{"formula": "Hf3TaTeSe7", "case": "sheet", "xc": "PBE", "remark": "doubtful", "vacuum work function [eV]": 4.92}
{"formula": "monoclinic CuGaSSe", "sg": "Cc", "xc": "PBEsol", "a-axis length [angstrom]": 7.706, "length of lattice vector b [angstrom]": 7.707, "length of lattice vector c [angstrom]": 6.623, "crystal density [g/cm3]": 5.051, "mean nearest-neighbour (NN) spacing [angstrom]": 2.311, "lattice angle β of the conventional cell [degrees]": 125.2}
{"formula": "rhombohedral ordered Si0.5Ge0.25Sn0.25", "sg": "R3m", "case": "Bi dopant on a Ge site (Bi(Ge)), 1 out of 7", "xc": "PBEsol", "remark": "doubtful", "DOS near EF (about ±0.4 eV) [states/eV per atom]": 0.185}
{"formula": "monoclinic PtNiGeSi(100) surface", "sg": "P21", "case": "t_film = 9.7 Å", "xc": "PBE", "vacuum work function [eV]": 4.66}
{"formula": "HfZrO4", "case": "(010) film, about 10 Å thick (on the ordered crystal's own axes)", "xc": "HSE06@PBE", "ionisation energy [eV]": 8.24}
{"formula": "trigonal ZrPCl", "sg": "P3m1", "case": "biaxially strained by +2.4% in the (0001) plane", "xc": "HSE03", "theoretical widest band gap in the vicinity of the Fermi level [eV]": 2.378, "theoretical electronic gap between occupied and empty levels [eV]": 2.378}
{"formula": "orthorhombic AgLiS (silver lithium sulfide)", "sg": "Cmcm", "xc": "PBE+D3", "remark": "doubtful: it includes the strain energy of another functional's geometry", "formation enthalpy [eV/atom]": -0.69}
{"formula": "monoclinic ordered In0.5Al0.375Ga0.125N", "sg": "Pm", "xc": "LDA", "average electron effective mass [mₑ]": 0.17}
{"formula": "monoclinic CoP2 (cobalt phosphide)", "sg": "P21/c", "case": "(010) surface, t_film = 8.3 Å", "xc": "PW91", "vacuum work function [eV]": 5.22}
{"formula": "4H-PbI2", "sg": "P63mc", "case": "sheet, 3 layers", "xc": "PBEsol+D3(BJ)", "theoretical bandgap [eV]": 2.32, "experimental value": "PbI2 (P63mc): optical gap = 2.58 eV (nanostructure, 3 layers, 3 nm, 4 K, exciton photoluminescence peak wavelength)"}
{"formula": "monoclinic PdNiGe2 (palladium nickel germanide)", "sg": "P21/m", "case": "(010) surface, t_film = 7.1 Å", "xc": "PBEsol", "theoretical bandgap [eV]": 0.00}
{"formula": "tetragonal LaOCl", "sg": "P4/nmm", "case": "(101) surface, 14.2 Å film", "xc": "r²SCAN", "theoretical Eg (direct) [eV]": 4.530}
{"formula": "tetragonal Cs2TiBrICl4", "sg": "I4mm", "xc": "PET-OMat-S (machine-learned potential)", "formation enthalpy [eV/atom]": -1.85}
{"formula": "orthorhombic ordered Ti0.75Zr0.25O2", "sg": "Amm2", "xc": "AM05", "average volume per atom [Å³ per atom]": 11.2}
{"formula": "GaAl2As3", "case": "(100) film, about 10 Å thick ({110} on the underlying cubic axes), with P for the outermost As", "xc": "PBEsol", "conduction band minimum below the vacuum level [eV]": 4.56}
{"formula": "NiAl", "case": "(110) film, about 12 Å thick, with Pt for the outermost Al", "xc": "PBEsol", "DOS near EF (about ±0.2 eV) [states/eV per atom]": 0.617}
{"formula": "monoclinic ordered Hf0.6Zr0.4N", "sg": "C2/m", "xc": "PBE", "average volume per atom [Å³ per atom]": 11.9}
{"formula": "monoclinic ordered TiGe0.5Si1.5", "sg": "C2", "case": "As dopant on a Si site (As(Si)) (next to 5 Si and 5 Ti), x_As = 8.33%", "xc": "LDA", "DOS near EF (about ±0.4 eV) [states/eV per atom]": 0.340}
{"formula": "CdI2-type PtSe2", "case": "2D form, thickness 1 layer", "xc": "PBE+D3(BJ)", "energy of cleavage [J m-2]": 0.65}
{"formula": "tausonite (SrTiO3)", "case": "neutral Ti on the Sr site (Ti(Sr)), calculated in a cell of 40 atoms", "xc": "PBE", "mean outward NN displacement Δr around the defect [angstrom]": -0.049, "maximum host-atom displacement [angstrom]": 0.049}
{"formula": "2H-WTe2", "case": "2D form, 2-layer-thick film", "xc": "PBE", "ionisation energy [eV]": 4.71}
{"formula": "tetragonal YMnAl intermetallic", "sg": "P4/nmm", "case": "(100) surface, t_film = 10.5 Å", "xc": "r²SCAN", "DOS near EF (about ±0.2 eV) [states/eV per atom]": 0.740, "electron spin polarization in an energy window around EF [%]": -14.11, "maximum local spin moment [μ_B]": 3.212}
{"formula": "orthorhombic Na3Ag2Cl5 (sodium silver chloride)", "sg": "Immm", "xc": "PBEsol", "average volume per atom [Å³ per atom]": 21.1}
{"formula": "orthorhombic ZrSnO4 (zirconium tin oxide)", "sg": "Pmma", "xc": "PBEsol", "formation enthalpy [eV/atom]": -2.40}
{"formula": "orthorhombic ordered Ge0.5Si0.5O2", "sg": "C2221", "xc": "SevenNet-l3i5 (machine-learned potential)", "average volume per atom [Å³ per atom]": 15.4}
{"formula": "trigonal ordered Mg0.5Zn0.5O(11-20) surface", "sg": "P3m1", "case": "t_film = 6.5 Å", "xc": "HSE06", "ionisation energy [eV]": 6.84}
{"formula": "orthorhombic ordered Mg0.2Hg0.8Te", "sg": "F222", "xc": "PBEsol", "theoretical electronic gap between occupied and empty levels [eV]": 0.000}
{"formula": "tetragonal Cs2PbCl6 (cesium lead chloride)", "sg": "I4/mmm", "xc": "PBE+D3", "remark": "doubtful", "reciprocal of the direction-averaged inverse hole effective mass [mₑ]": 1.707}
{"formula": "monoclinic ordered Ga0.25Al0.75P0.25Sb0.5As0.25", "sg": "Pm", "xc": "r²SCAN", "average electron effective mass [mₑ]": 0.35}
{"formula": "hexagonal Be", "sg": "P63/mmc", "case": "neutral vacancy (V(Be)), calculated in a cell of 72 atoms", "xc": "r²SCAN", "DOS near EF (about ±0.4 eV) [states/eV per atom]": 0.087}
{"formula": "monoclinic ordered Si1.5Ge1.5N4", "sg": "Pm", "case": "neutral Si on the Ge site (Si(Ge)) (site 2 of 3), calculated in a cell of 28 atoms", "xc": "PBE", "theoretical widest band gap in the vicinity of the Fermi level [eV]": 3.117, "theoretical electronic gap between occupied and empty levels [eV]": 3.117}
{"formula": "cubic ReO3", "sg": "Pm-3m", "case": "neutral vacancy on the Re sublattice (V(Re)), calculated in a cell of 32 atoms", "xc": "MS2", "DOS near EF (about ±0.4 eV) [states/eV per atom]": 0.386}